DFT results

DFT (r2SCAN) predicts that LuNi7O12 in Im-3 has a volume of 9.1 Å³/atom. PET-MAD-S 1.6 (machine-learned potential) gives TaNbRu3 in Cmmm a volume of 15.7 Å³/atom. DFT (r2SCAN) predicts that CoAg2CuSn4 in P3m1 has a volume of 20.2 Å³/atom. rVV10 predicts that Zn4AtI7 in Cm has a volume of 33.1 Å³/atom. hybrid DFT (HSE06) predicts that TlCu3Se2 in C2/m (+3% (001) biaxial strain) has a volume of 20.7 Å³/atom. hybrid DFT (HSE06) predicts that BaSeBr in Immm has a volume of 37.1 Å³/atom. GAM predicts that rock salt thallous chloride in Fm-3m has a volume of 36.1 Å³/atom. Experiment gives TlCl (Pm-3m) a volume of 29.68 Å³/atom (diffraction). PET-OMat-S (machine-learned potential) gives MnIr4CuGa2 in P4/mmm a volume of 13.8 Å³/atom.